{"formula": "WAg₂Se₄", "case": "freestanding sheet", "xc": "r²SCAN", "a-axis length [Å]": 6.029, "separation of the outermost nuclei along the surface normal [Å]": 2.971}
{"formula": "Ru₂LaSiAs (100) surface", "sg": "I4mm", "case": "10.5 Å thin film", "xc": "PET-OMAD-S (machine-learned potential)", "surface energy σ [J m-2]": 1.78}
{"formula": "Mo₂V₉ (110) surface", "sg": "C2/m", "case": "11.9 Å thin film", "xc": "r²SCAN", "electron work function [eV]": 4.11}
{"formula": "Y4PtAu3", "sg": "Pmm2", "case": "Zn substituting for Au (site 1 of 3), 1 in 12", "xc": "r²SCAN", "substitution energy E_sub [eV]": 1.17}
{"formula": "YCu2Sb2S2O4", "sg": "I4/mmm", "case": "neutral Sb vacancy, 44-atom cell, from the pure elements", "xc": "MS0", "remark": "doubtful: it includes the strain energy of another functional's geometry", "formation energy E_f [eV]": 2.35}
{"formula": "V₄Mn₅Ti₃Zr₄", "sg": "I4mm", "xc": "N12", "electronic density of states near the Fermi level (within about 0.4 eV) [states/eV per atom]": 1.311, "max. atomic spin moment ms [Bohr magnetons]": 0.001}
{"formula": "AlMoSr₄O₈", "sg": "Cmmm", "case": "v_O× defect (next to 1 Al), 28 atoms/cell", "xc": "HSE", "remark": "doubtful: differences from other cells or methods may come from unequal k-meshes, smearings or other settings", "max. atomic spin moment ms [Bohr magnetons]": 1.177}
{"formula": "BaSr3Ni2H8", "sg": "Amm2", "xc": "GGA-PBEsol", "ΔH_mix relative to Sr₂NiH₄ (I4/mmm) and Ba₂NiH₄ (I4/mmm) [meV per atom]": 6.263}
{"formula": "BiCu₃Te₄", "sg": "Fmm2", "xc": "SCAN+rVV10", "electronic density of states near the Fermi level (within about 0.4 eV) [states/eV per atom]": 0.490}
{"formula": "Co3CuAl2", "sg": "P4mm", "case": "neutral Al vacancy (next to 4 Al, 6 Co and 4 Cu), 24-atom cell", "xc": "AM05", "electronic density of states near the Fermi level (within about 0.4 eV) [states/eV per atom]": 0.941, "electron spin polarization in an energy window around EF [%]": -29.41, "max. atomic spin moment ms [Bohr magnetons]": 1.399}
{"formula": "wolframite-type magnesium tungstate", "sg": "P2/c", "case": "Sr_Mg defect, dopant: Sr, 12.5%", "experiment": "undoped MgWO4 (wolframite, monoclinic, P2/c): band gap = 4.06 eV", "xc": "GW (G0W0@r2SCAN)", "calculated largest energy gap near the Fermi level [eV]": 5.439, "calculated E_LUMO − E_HOMO [eV]": 5.439}
{"formula": "Au₂Ba₃Ge₄", "sg": "C2/m", "xc": "GGA-PBEsol", "Debye temperature from elastic constants [K]": 217.9}
{"formula": "Sb₂S₂Te", "sg": "R3m", "case": "freestanding sheet, layer count 1", "xc": "HISS", "calculated energy band gap [eV]": 1.54}
{"formula": "Co3PdPtNi3", "sg": "Fmmm", "xc": "PET-OMat-S (machine-learned potential)", "formation enthalpy [eV per atom]": -0.01}
{"formula": "Zr₂Sc₃N₄", "sg": "R-3m", "xc": "GGA-PBEsol", "electronic density of states near the Fermi level (within about 0.2 eV) [states/eV per atom]": 0.325, "Hill-averaged shear modulus GH [GPa]": 95.42, "Hill-averaged Young's modulus [GPa]": 241.5, "single-crystal elastic constant C11 [GPa]": 378.5, "single-crystal elastic constant C12 [GPa]": 96.74, "single-crystal elastic constant C13 [GPa]": 76.99}
{"formula": "AgSrBa₃", "sg": "Pm-3m", "case": "Pd_Ag defect, dopant: Pd, 25%", "xc": "TM", "electronic density of states near the Fermi level (within about 0.4 eV) [states/eV per atom]": 1.224}
{"formula": "Mn₂La₃Sb₃O₁₄", "sg": "R-3m", "case": "Ge_Sb defect, on 1 of 6 sublattice sites", "xc": "r2SCAN+rVV10", "total spin moment per cell [Bohr magnetons]": 19, "max. atomic spin moment ms [Bohr magnetons]": 4.215}
{"formula": "Ir₇Mn₄Ge₆", "sg": "Im-3m", "case": "Re_Mn defect, on 1 of 8 sublattice sites", "xc": "GGA-PBEsol", "remark": "not the ground state", "electronic density of states near the Fermi level (within about 0.4 eV) [states/eV per atom]": 0.605, "electron spin polarization in an energy window around EF [%]": 5.55, "total spin moment per cell [Bohr magnetons]": 27.65, "max. atomic spin moment ms [Bohr magnetons]": 3.821}
{"formula": "Mg2YPd4Al", "sg": "R-3m", "xc": "HSE", "electronic density of states near the Fermi level (within about 0.4 eV) [states/eV per atom]": 0.320}
{"formula": "AgCu₃Cs₄O₄", "sg": "Fmm2", "xc": "MACE-MPA-0 (machine-learned potential)", "polycrystalline shear wave velocity [km/s]": 1.328, "Debye temperature from elastic constants [K]": 149.2}
{"formula": "Ga₂Fe₆B", "sg": "P-62m", "xc": "r²SCAN", "calculated energy band gap [eV]": 0.00}
{"formula": "MoZrN (110) surface", "sg": "P4/nmm", "case": "9.0 Å thin film", "xc": "HSE", "electronic density of states near the Fermi level (within about 0.2 eV) [states/eV per atom]": 0.272}
{"formula": "AuCsS", "sg": "Cmcm", "case": "P_S defect, on 1 of 8 sublattice sites", "xc": "GGA-PBEsol", "total spin moment per cell [Bohr magnetons]": 1, "max. atomic spin moment ms [Bohr magnetons]": 0.310}
{"formula": "InCaBr₃", "case": "film, in (010) orientation,, with a thickness of about 14 Å", "xc": "r²SCAN", "VBM depth below vacuum [eV]": 5.99}
{"formula": "ReTl₂Cl₂Br₄ (110) surface", "sg": "C2/m", "case": "11.5 Å thin film", "xc": "r2SCAN+rVV10", "remark": "not the ground state", "E_vac − E_CBM [eV]": 4.69}
{"formula": "WIr", "sg": "P4/mmm", "case": "(110) surface, 5.8 Å film", "xc": "r²SCAN", "calculated energy band gap [eV]": 0.00}
{"formula": "PtFe₂Ta (100) surface", "sg": "I-4m2", "case": "5.6 Å thin film", "xc": "HSE", "electron work function [eV]": 4.55}
{"formula": "AuPt (100) surface", "sg": "P4/nmm", "case": "11.2 Å thin film", "xc": "GGA-PBEsol", "mean distance to the closest neighbouring atom [Å]": 2.708, "z_max − z_min of the slab's atomic positions [Å]": 9.849, "shortest nearest-neighbor distance [Å]": 2.612}
{"formula": "LaMgNO", "sg": "Pmc2₁", "case": "v_O× defect, 32 atoms/cell", "xc": "HSE", "largest displacement magnitude among host-lattice atoms [Å]": 0.079}
{"formula": "InAlSb2", "sg": "Pm", "case": "neutral Al vacancy (site 1 of 3), 48-atom cell, from the pure elements", "xc": "r2SCAN+SOC", "remark": "doubtful: it includes the strain energy of another functional's geometry", "formation energy E_f [eV]": 2.70}
{"formula": "Bi₂NiZr₄ (101) surface", "sg": "I4/mcm", "case": "4.6 Å thin film", "xc": "r²SCAN", "mean distance to the closest neighbouring atom [Å]": 2.672, "z_max − z_min of the slab's atomic positions [Å]": 3.935, "shortest nearest-neighbor distance [Å]": 2.441}
{"formula": "ZnIr₂Y₃Mg₃", "sg": "P31m", "case": "v_Y× defect, pure-element reservoirs, 27-atom supercell", "xc": "MS-PBEl", "remark": "doubtful: it includes the strain energy of another functional's geometry", "formation energy E_f [eV]": 1.62}